Calculated properties

compound, space group, case, functional, calculated smallest direct gap [eV], experiment
Ta2O5, Cmmm, "(010) surface, 6.6 Å film", LAK, 3.426, "bulk Ta2O5 (Amm2): band gap 4.0 eV (powder, diffuse reflectance)"